First-principles data

SnSiGe [Pmma], (1,1) superlattice
functional: SevenNet-l3i5 (machine-learned potential)
volume: 25.8 Å³ per atom

SnBa2GeO6 [P4/mmm], (2,2) superlattice
functional: PBEsol
volume: 13.2 Å³ per atom

Hg4CdZnS2Te4 [P3m1], (2,2) superlattice
functional: Stillinger-Weber (force field)
volume: 29.3 Å³ per atom

Ta2AgLiO6 [R32], (1,1) superlattice
functional: PBEsol
volume: 11.4 Å³ per atom

C15 V2Zr [Fd-3m]
functional: r²SCAN
volume: 16.4 Å³ per atom
observed: volume = 17.09 Å³/atom (diffraction)

Mg3Sb2As2P2 [P-42m], (2,2) superlattice
functional: PET-OMAD-S (machine-learned potential)
volume: 26.3 Å³ per atom

Ta2AgKO6 [P4/mmm], (1,1) superlattice
functional: PBEsol
volume: 12.5 Å³ per atom

hcp Lu
functional: MACE-MPA-0 (machine-learned potential)
volume: 29.1 Å³ per atom
observed: volume = 29.69 Å³/atom (diffraction)

Zn4TeSeS2 [P-4m2], 3 + 3 superlattice
functional: PBE
volume: 23.2 Å³ per atom

Zn2AuNi [P4/mmm]
functional: MACE-MPA-0 (machine-learned potential)
volume: 14.1 Å³ per atom

WTaZr [Imma]
functional: r²SCAN
volume: 19.0 Å³ per atom

NbScSi2 [Pmn21]
functional: PET-OMAD-S (machine-learned potential)
volume: 16.1 Å³ per atom